Hf8Zr2C7N (P1) (close pair) was studied in DFT-PBEsol (remark: doubtful), where its pair interaction energy (negative = attractive) equals 0.049 eV. Within HSEsol, the Be2 Li1 Na1 P2 (11-20) surface (P-3m1) (7.3 Å thick film) is found to have an ionization potential (IP) of 5.06 eV. Within PBEsol+DMFT, Rh(Ru) in B2 RuAl (1 out of 16) is found to have a largest long-lived d-shell local moment in the paramagnetic state of 0.142 Bohr magnetons and a highest instantaneous on-site magnetic moment of the d electrons of 1.408 Bohr magnetons. Within DFT-PBEsol, Ag2 Ba1 Ga1 Ge1 (P4/nmm) is found to have an incompressibility of 64 GPa. Within SevenNet-0 (machine-learned potential), Al2 Ca1 Pd4 Y1 (P-6m2) is found to have a V/N of 19.3 Å^3/atom. Within DFT-r2SCAN, V(In)^{×} in In1 S2 Sc4 (Cmcm) (periodic cell with 28 atoms) is found to have a DOS within ~0.4 eV of EF of 0.653 states/eV per atom. Cr1 Cs1 P2 S7 (C2) was studied in DFT-r2SCAN, where its unit cell dimension a equals 8.635 Å, its cell length b equals 9.655 Å and its cell length c equals 6.949 Å. When it is measured, a = 8.587, b = 9.546, c = 6.75 Å (single crystal, 290 K, single-crystal X-ray diffraction, on the paper's own axes). Au1 Br2 Cl1 K2 Rb2 (P2/m) was studied in DFT-PBEsol, where its incompressibility equals 14 GPa. Within DFT-r2SCAN, La2 O6 Ru1 Sr1 (R-3) is found to have a maximum spin magnetic moment on a single atom of 1.347 Bohr magnetons. Y substituting for Sc in C15 ScIr2 (Fd-3m) (1 in 8) was studied in MS2 (remark: doubtful: it includes the strain energy of another functional's geometry), where its energy of substitution equals -0.09 eV. Within DFT (LDA), a two-dimensional structure of Ca2 I6 Pb1 (P-31m) (2-layer-thick film) is found to have an electron affinity χ of 3.34 eV. Within vdW-DF2, the Nb1 Ti5 (010) surface (Amm2) (9.8 Å thick film) is found to have a DOS within ~0.2 eV of EF of 1.517 states/eV per atom. Within rev-vdW-DF2, As3 Ga3 Y10 (P-62m) (remark: doubtful: it includes the strain energy of another functional's geometry) is found to have a formation energy of -0.89 eV per atom. D03 Fe3Ga was studied in v2-sregTM, where its DOS within ~0.4 eV of EF equals 0.908 states/eV per atom, its spin polarization near the Fermi level equals -39.46 % and its maximum spin magnetic moment on a single atom equals 2.332 Bohr magnetons. As measured, it has an ordered moment of 2.5 μB (for Fe). Within r²SCAN+D3(BJ), Al1 Ga1 In2 Se3 Te1 (Pm) is found to have a formation energy of -0.63 eV per atom. P(Se) (2-fold site) in Ag2 Se4 Te1 (Pbam) (1 out of 16) was studied in DFT-r2SCAN (remark: doubtful: the cells may differ in a second way, such as a distortion that only some of them made, so their differences needn't come from the stated change), where its DOS within ~0.4 eV of EF equals 0.377 states/eV per atom. Ga(In) (site 1 of 5) in Al2 In5 Sb7 (Cm) (1 out of 15) was studied in r²SCAN+D3(BJ), where its calculated largest spacing between adjacent energy levels near the Fermi level equals 0.534 eV and its calculated HOMO-LUMO gap equals 0.534 eV. Within MS1, EuVO4 (I41/a) is found to have a magnetic moment per atom of 1.00 μ_B/atom. Within vdW-DF-C09, I substituting for Se in MgCu2SnSe4 (P-42m) (12.5% I) is found to have a DOS within ~0.4 eV of EF of 0.212 states/eV per atom. Within DFT-PBEsol, Bi(Sn) (site 2 of 4) in Ge5 Si1 Sn4 (Cm) (1 out of 12) is found to have an energy of substitution of 0.84 eV. Within DFT-PBEsol, Ge(As) (site 1 of 2) in As3 K2 Mo3 (P-6m2) (1 out of 12) is found to have an energy of substitution of 1.10 eV. Si(C) in As1 C2 Ti3 (P63/mmc) (1 out of 16) was studied in DFT-PBEsol, where its DOS within ~0.4 eV of EF equals 0.437 states/eV per atom. The (110) surface of Au3Cu2 (I4/mmm) (4.0 Å film) was studied in WC, where its calculated band gap equals 0.00 eV. Te(Br) (site 1 of 2) in Br3 Cs4 H1 (Cmmm) (with 8.33% tellurium) was studied in DFT-PBEsol, where its total spin magnetic moment of the cell equals 1 Bohr magnetons and its maximum spin magnetic moment on a single atom equals 0.538 Bohr magnetons. Within DFT-r2SCAN, Ge(As) in As1 Cl1 Co2 O4 (P21/m) (1 out of 4) is found to have a total spin magnetic moment of the cell of 25 Bohr magnetons and a maximum spin magnetic moment on a single atom of 2.721 Bohr magnetons. the In2 N4 Sc1 Y1 (100) surface (I-4m2) (11.8 Å thick film) was studied in vdW-DF3-opt1, where its ionization potential (IP) equals 4.18 eV. Within SCAN+rVV10, V(As)^{×} (site 2 of 2) in As4 La8 P1 Se3 (R-3m) (32-atom supercell, elemental reference states) (remark: doubtful: it includes the strain energy of another functional's geometry) is found to have a defect formation energy of 4.51 eV. Within DFT-HSE06, the Al1 In1 Mg1 (100) surface (P4/nmm) (7.7 Å thick film) (remark: doubtful) is found to have a DOS within ~0.2 eV of EF of 0.414 states/eV per atom. Within r²SCAN+SOC, Ag2 Hf1 Ti1 (P4mm) (remark: doubtful: it includes the strain energy of another functional's geometry) is found to have a formation energy of -0.07 eV per atom. Within MACE-MPA-0 (machine-learned potential), Zn(In) (11-fold site) in In3 Pt2 (P-3m1) (1 out of 18) is found to have an energy of substitution of 0.16 eV. the Ni2 Sn1 Zr2 (100) surface (P42/mnm) (7.0 Å thick film) was studied in DFT-PBEsol, where its DOS within ~0.2 eV of EF equals 0.877 states/eV per atom. Within HSE03, the Ag1 Hf1 Zn1 (110) surface (I4mm) (10.8 Å thick film) is found to have a workfunction of 4.03 eV.